DFT results

Compound	Space group	System	Theory	Remark	Result	experiment
Br1 In1 Se1 Sn1	Pmn2_1	-	vdW-DF3-opt2	-	heat of formation -0.58 eV/atom	-
GaAlSb2	P3m1	-	r2SCAN+rVV10	-	heat of formation -0.21 eV/atom	-
Ca1 Mg1 Pd2	Fm-3m	-	GGA-PBEsol	-	volume per atom 18.2 Å³ per atom	-
B6 Fe2 Th1	Immm	non-spin-polarized	r²SCAN	-	heat of formation -0.43 eV/atom	-
As2 Be1 Ca2	Ibam	-	G0W0@r2SCAN	-	minimum direct gap from r²SCAN-based G₀W₀ 2.08 eV; E_g,dir − E_g (G0W0 on r2SCAN) 0.33 eV	-
BaLaPt2Sb2	P-3m1	-	r²SCAN	-	mass density 9.06 g/cm^3; energy relative to competing phases -23 meV per atom; energy of cohesion 4.98 eV/atom; electronic DOS g(E_F) 0.25 per eV per atom	-
Ag1 Cu1 O4 Zn1	Imma	-	r²SCAN	-	calculated minimum vertical gap between the valence and conduction bands 0.67 eV	-
B1 F6 Lu1	P-42m	-	r²SCAN	without LO-TO splitting	highest Γ-point phonon frequency 1142 cm⁻¹	-
chalcopyrite CuBS2	-	-	DD-r2SCANH with spin-orbit coupling	-	calculated VBM–CBM gap 2.79 eV	optical gap = 3.61 eV (at an unstated temperature, by diffuse reflectance, on a powder)
Cl2 Cs1 I1 Sn1	P4/mbm	-	G0W0@r2SCAN (with r2SCAN's spin-orbit coupling added)	-	calculated spin-orbit-corrected G0W0 minimum direct gap 1.48 eV; calculated G0W0+SOC direct–fundamental gap difference 0.00 eV	-
Al1 Ca2 Ga1 Si2	Imm2	-	isotropic Eliashberg theory in PBEsol	-	isotropic Eliashberg T_c 6.3 K	-
Sb5 Te4	P-3m1	-	r²SCAN	-	magnetization M 0.00 Bohr magnetons per atom	-
Ca3 In2 N4	C2/m	-	DD-RSH-CAM with spin-orbit coupling	-	calculated lowest direct band-to-band transition energy minus band gap in DD-RSH-CAM 0.00 eV	-
Bi1 H1 Li2 O3	P2_1/m	-	r2SCAN+D4, averaged at 300 K	-	mean hole effective mass m_h* 0.69 m_0	-
sodium aluminum tetrafluoride	Cmcm	-	r²SCAN	-	energy relative to competing phases 10 meV per atom	-
Se4 Si1 Zr1	Cmc2_1	-	r2SCAN+rVV10	-	magnetization M 0.00 Bohr magnetons per atom	-